Formula, Space group, Case, Method, Result, experiment
Ba2IBrF2, P4mm, -, r2SCAN, computed energy band gap 4.90 eV, -
rubidium barium osmium oxide (Rb2BaOsO6), Fm-3m, -, DD-r²SCANH with spin-orbit coupling, computed energy band gap 3.10 eV, -
VO2, Pbcn, -, r2SCAN, largest site-resolved magnetic moment 0.87 μB; magnetisation μ0M 0.40 T; absolute spin polarisation at the Fermi level 100 %; energy gain of the FM state over the most stable alternative spin configuration 24 meV per magnetic atom, -
Sc-Zr-Zn compound ScZrZn2, Fm-3m, -, PBE, net magnetic moment μ 0.00 μB per atom, -
rhombohedral PbZrO3, R3c, -, "an optimally tuned hybrid (PBE-based, with a spin-orbit correction)", min. direct gap minus Eg (optimally tuned hybrid DFT) 0.00 eV, -
iron niobium oxide (FeNbO4), C2/m, -, "PET-OMat, quasi-harmonic to first order (on a structure that the potential relaxed and DFT didn't)", "αL (directional avg., 300 K, ML potential) 4.2 ×10⁻⁶ K⁻¹; mean linear thermal expansion coefficient from 300 to 1000 K predicted by a machine-learning potential 5.4 ×10⁻⁶ K⁻¹; thermodynamic Grüneisen parameter at room temperature computed with a machine-learned interatomic potential 0.79", -
Sr-Ca-Cu compound Sr3CaCu2, Pm, -, r2SCAN, formation energy from the elements -0.03 eV atom⁻¹, -
lanthanum vanadium oxide (LaVO3), C2/c, -, r²SCAN+U+rVV10, mass per unit volume 6.59 g/cm3, -
vanadium fluoride (VF2), Pbcn, -, r²SCAN+U, formation energy from the elements -2.99 eV atom⁻¹, -
β-MgMoO4, -, -, r²SCAN+rVV10, volume 13.2 Å3/atom, "volume 13.23 Å³/atom (293 K, diffraction)"
LiNbO3-type PbZnO3, -, -, r2SCAN, mass per unit volume 8.72 g/cm3; E_compound − E_competing phases 11 meV atom⁻¹; E_coh per atom 3.78 eV atom⁻¹, -
thorium platinum antimonide (Th3Pt3Sb4), I-43d, -, PBE, mass per unit volume 11.91 g/cm3; E_compound − E_competing phases -206 meV atom⁻¹; E_coh per atom 5.76 eV atom⁻¹, -
manganese iridium phosphide (MnIrP), Pnma, -, r2SCAN, formation energy from the elements -0.61 eV atom⁻¹, -
Cs2BaCdF6, Fm-3m, no spin, r2SCAN, formation energy from the elements -3.15 eV atom⁻¹, -
LiIn, Fd-3m, compare: mixture, LDA against the same mixture, LDA decomposition energy (compound minus competing-phase mixture) 11 meV atom⁻¹, -
magnesium zirconium germanide (MgZrGe), P4/nmm, -, r2SCAN, formation energy from the elements -0.55 eV atom⁻¹, -